Calculated properties

At the GGA-PBEsol level, orthorhombic BaPb2Se7Zr (Imma, No. 74) (at a pressure of 4.5 GPa) shows a largest Se–ligand distance in the first coordination shell of 3.128 Å and a ΔV/V of -9.000 %. At the PET-OMat-S (machine-learned potential) level, tetragonal Al2Ru (I4/mmm, No. 139) (at a pressure of 5 GPa) shows a min. optical phonon freq. at Γ (imag. as negative) of 254.3 1/cm. At the DFT-LDA level, monoclinic CuIrTi2 (P2_1/m, No. 11) (using the Ti2CoCu cell parameters) shows a theoretical bandgap energy of 0.00 eV. At the PBE+D3(BJ) level, Mg2PI (R3m) (on the lattice of Mg2AsI) shows a min. optical phonon freq. at Γ (imag. as negative) of 53.78 1/cm. According to HSE, a free-standing 2D crystal of Mg2OSe6Sn has a theoretical bandgap energy of 2.48 eV. According to GGA-PBEsol, alpha-iron (biaxially strained by +3% in the (111) plane) has a lattice parameter a of 2.826 Å, a mass density of 8.228 g/cm3, a mean nearest-neighbour (NN) spacing of 2.373 Å, a d_min(Fe–first shell) of 2.373 Å, a largest Fe–ligand distance in the first coordination shell of 2.472 Å and a lattice strain perpendicular to the (111) planes of -1.591 %. When unstrained Fe (bc cubic, Im-3m) is measured, the density is 7.86 g/cm³ (293 K). When unstrained Fe (α, bcc, Im-3m) is measured, a = 2.86 Å (293 K). According to r²SCAN+rVV10, a free-standing 2D crystal of MoNbS3Se (uniaxial Δa/a0 = +1.5%, with a the shortest lattice vector) (remark: doubtful) has a work function Φ of 6.15 eV. According to GW (G₀W₀@PBE), monoclinic GaO7ScSi2 (C2, No. 5) (at a pressure of 15 GPa) has a theoretical lowest direct band-gap energy E_dir of 7.278 eV. At the PW91 level, monoclinic O5SbTa (Pm, No. 6) shows an enthalpy of formation of -2.11 eV/atom. At the Stillinger-Weber (force field) level, orthorhombic ordered Hg0.5Cd0.5Se0.25S0.25Te0.5 (Pmm2, No. 25) (biaxially strained by -0.5% in the (001) plane) shows an energy difference ΔE with respect to the unstrained lattice of 0.291 meV atom⁻¹ and a direction-averaged in-plane stress σip (positive for tension) of -0.313 GPa. At the GGA-PBEsol level, trigonal CNbTi (P3m1, No. 156) shows an atomic volume of 13.3 Å3/atom. At the HSE06@PBE level, orthorhombic sulfur tetrafluoride (P2_12_12_1, No. 19) shows a theoretical bandgap energy of 6.48 eV. According to revPBE+D3(BJ), trigonal Cd3PSb (P3m1, No. 156) (at a pressure of 2 GPa) has an atomic volume of 22.6 Å3/atom. At the GGA-PBEsol level, In3Al2GaP3As3 (Cm) (-3% uniaxial strain along [001], other dimensions held) shows an electron effective mass of 0.09 mₑ. According to DFT-LDA, tetradymite-type Bi2Se2Te has an atomic volume of 29.0 Å3/atom. When Bi2Se2Te (R-3m) is measured, the volume is 29.43 Å³/atom (diffraction). At the PET-OMat-S (machine-learned potential) level, monoclinic AlMg5 (P2/m, No. 10) shows an atomic volume of 21.5 Å3/atom. According to GGA-PBEsol, monoclinic AgH4Na3O4 (Cm, No. 8) (-1.5% uniaxial strain parallel to [010]) has an atomic volume of 10.3 Å3/atom. At the revPBE level, orthorhombic CdGe8Ni (C222, No. 21) shows an enthalpy of formation of 0.18 eV/atom. According to SCAN, tetragonal Ca2O6SnTi (P4mm, No. 99) (remark: doubtful) has an electron effective mass of 0.73 mₑ. According to PET-MAD-S 1.6 (machine-learned potential), 2H-Si0.5Ge0.5 (-0.75% uniaxial strain parallel to [1-100]) has an energy difference ΔE with respect to the unstrained lattice of 0.531 meV atom⁻¹ and a σ (uniaxial, tension positive) of -1.019 GPa. At the r²SCAN+rVV10 level, tetragonal AlSn2 (I4/mmm, No. 139) (-3% uniaxial strain parallel to [110]) shows a DOS within ~0.2 eV of EF of 0.503 states/eV per atom. According to GGA-PBEsol, rhombohedral C2Ge2Pb5Sn (R3m, No. 160) has an atomic volume of 24.8 Å3/atom. According to AM05, zincblende cadmium selenide (F-43m, No. 216) has a theoretical bandgap energy of 0.55 eV. In experiments on CdSe (F-43m), the band gap is 1.7 eV (sphalerite, 300 K, direct). According to GGA-PBEsol, monoclinic Cr3N7Ti4 (C2/m, No. 12) has a DOS within ~0.4 eV of EF of 0.427 states/eV per atom, a spin polarization near EF of -5.89 % and a maximum atom-resolved spin moment of 2.134 μ_B.